formula; symmetry; theory; volume per atom [A^3/atom]; lab value
B2 MgAg; Pm-3m; PBEsol; 17.7; volume 16.85 Å³/atom (diffraction)